DFT results

| crystal | space group | method | result | experiment |
|---|---|---|---|---|
| Pb2TlKS3 | P2_1/m | HSE | calculated least direct gap 1.73 eV | - |
| MoCr3O8 | Immm | PBE+U | density 5.03 g/cm³; states at Fermi level 0.17 per eV per atom | - |
| SrSn2As2 | R-3m | GGA-PBE | density 5.49 g/cm³; energy above competing phases -45 meV/atom; cohesive energy 3.33 eV/atom; states at Fermi level 0.03 per eV per atom | - |
| Zr2Cu | P-62m | r²SCAN | calculated band gap 0.00 eV | Zr2Cu (I4/mmm): band gap 0 eV (a metal, no gap) |
| Cu3IrH6 | P6_322 | r²SCAN | energy of formation 0.06 eV per atom | - |
| Mg2PN3 | Cmc21 | HSE | volume 10.7 Å³ per atom | volume 10.87 Å³/atom (diffraction) |
| Pd5Tl | P-62m | r²SCAN | net moment 0.00 μB per atom | - |
| NiZnK2F6 | P4/mmm | r2SCAN+U | calculated band gap 4.83 eV | - |